Calculations on MgGa2SnAs4 (I-42m) with r²SCAN yield a softest optical mode frequency at q = 0 (negative if unstable) of 72.23 1/cm, a lattice thermal conductivity at room temperature, averaged over x, y and z of 16.25 W/m-K, a κL,c(300 K) of 16.41 W/m-K and a κl,avg (300 K, no isotope scattering) of 16.58 W/m-K.
With GGA-PBEsol, we obtain for Al2PSb (Pmc21) (-1% biaxial strain in the (001) plane) (remark: without LO-TO splitting) a highest phonon wavenumber at q = 0 (without LO–TO splitting) of 427 1/cm.
Calculations on Mg₃CdAs₈ (C222) with PET-OMAD-S (machine-learned potential) yield an isotropic shear modulus μ (Hill approximation) of 14.71 GPa, a polycrystalline Young's modulus (Hill) of 39.05 GPa, a highest phonon frequency at q = 0 for the cell used in the calculation of 292.9 1/cm, a ΔE_mix vs. I4122 CdAs₂ and I4122 MgAs₂ of 1.259 meV/atom, a ν_VRH of 0.327 and a polycrystalline longitudinal sound velocity of 3.553 km/s.
Calculations on orthorhombic ZrMo₂O₈ (uniaxial strain ε = +1% along [001]) with r²SCAN yield an a-axis length of 5.899 angstrom, a b-axis lattice constant of 7.309 angstrom, a cell parameter along the c axis of 9.286 angstrom, a mass density of 3.410 g/cm³, an average nearest-neighbor distance of 1.783 angstrom and a shortest Mo nearest-neighbour distance of 1.691 angstrom. When ZrMo2O8 (Pmn21) is measured, a = 5.88, b = 7.316, c = 9.139 Å (295 K, time-of-flight neutron powder diffraction, on the paper's own axes). When unstrained ZrMo2O8 (phase not stated) is measured, the density is 3.9 g/cm³.
With GGA-PBEsol, we obtain for WC-type VN (P6̄m2) a volume per atom of 8.3 Å^3/atom. When VN (Fm-3m) is measured, the volume is 8.82 Å³/atom (293 K, diffraction).
With rigid-ion Morse (force field), we obtain for rutile GeO₂ (P4₂/mnm) (uniaxial strain ε = +1% along [001]) a strain-induced change in total energy of 1.334 meV/atom and a uniaxial tensile stress (negative in compression) of 4.503 GPa.
Calculations on BaMg₂N₂ (P3̄m1) (under 3 GPa pressure) with r²SCAN yield a volumetric strain of -2.982 %.
Calculations on Cs2SrSnTe4 (I-42m) with PET-MAD-S 1.6 (machine-learned potential) (remark: without LO-TO splitting) yield a highest phonon wavenumber at q = 0 (without LO–TO splitting) of 179 1/cm.
Calculations on TaPt₂S₃Se₃ (Cm) with rev-vdW-DF2 (remark: doubtful: it includes the strain energy of another functional's geometry) yield a formation enthalpy of -0.55 eV per atom.
With r²SCAN, we obtain for HfTi2Re (Immm) a mass density of 10.88 g/cm³, an average nearest-neighbor distance of 2.668 angstrom, an a-axis length of 3.220 angstrom, a b-axis lattice constant of 4.644 angstrom, a cell parameter along the c axis of 9.400 angstrom and an average distance from the Re site to its 8 nearest neighbors of 2.720 angstrom.
With LDA, we obtain for SrCaCl2 (R-3m) an elastic stiffness constant C13 of 32.27 GPa, an elastic stiffness constant C33 of 51.94 GPa, an elastic stiffness constant C44 of 3.87 GPa, a ν_VRH of 0.418, a polycrystalline longitudinal sound velocity of 3.988 km/s and a transverse elastic wave velocity in the polycrystal of 1.496 km/s.
With SevenNet-l3i5 (machine-learned potential), we obtain for Mg₂Al₂O₅ (Ima2) (remark: without LO-TO splitting) a highest phonon wavenumber at q = 0 (without LO–TO splitting) of 813 1/cm.
Calculations on MgTiRhAl (F4̄3m) with PBEsol+DMFT yield a max. long-lived d moment (PM state) of 0.000 Bohr magnetons and a largest equal-time local magnetic moment of any d shell of 1.663 Bohr magnetons.
With rev-vdW-DF2, we obtain for Cs₃AgO₂ (Ibam) a calculated electronic band gap of 1.35 eV.
With GGA-PBEsol, we obtain for CaMg₂Te₃ (Immm) a formation enthalpy of -1.09 eV per atom.
With r²SCAN, we obtain for Pd₆TeSe₃ (R3) a formation enthalpy of -0.34 eV per atom.
Calculations on Zn₃CdO₂SeS (P1) with r2SCAN+D3(BJ)-ATM yield a hole effective mass (harmonic mean over directions) of 0.424 m_e.
Calculations on Ru₄GeSi (P4/mmm) with rev-vdW-DF2 yield a formation enthalpy of 0.12 eV per atom.
With HSE, we obtain for W3SnSe4Te4 (Pmm2) a density of states within about 0.4 eV of the Fermi energy of 0.192 states/eV per atom.
With optPBE-vdW, we obtain for BiSbAs2 (R3m) (+0.5% uniaxial strain along [1-100]) a volume per atom of 30.1 Å^3/atom.
Calculations on RuPt2AgAl2 (P-4m2) with PET-MAD-S 1.6 (machine-learned potential) yield a softest optical mode frequency at q = 0 (negative if unstable) of 80.66 1/cm.
Calculations on Ga5P3As2 (Imm2) (on the lattice of Al5P3As2) with M06-HF yield a calculated smallest valence-to-conduction band gap at the same k-point of 6.181 eV. In the lab, GaP0.6As0.4 (alloy, F-43m) shows a smallest direct gap of 2.16 eV (polycrystal, 1e+17 carriers per cm³, 300 K, electroreflectance).
Calculations on MgH2 (Fm-3m) with HSE (remark: doubtful: it includes the strain energy of another functional's geometry) yield an energy relative to the rutile phase of 117.9 meV/atom.
With PET-OMAD-S (machine-learned potential), we obtain for In₂GaAlO₆ (P6̄m2) (biaxially strained by +1.6% in the (0001) plane) a strain-induced change in total energy of 5.392 meV/atom and a mean biaxial stress (tension positive) of 4.647 GPa.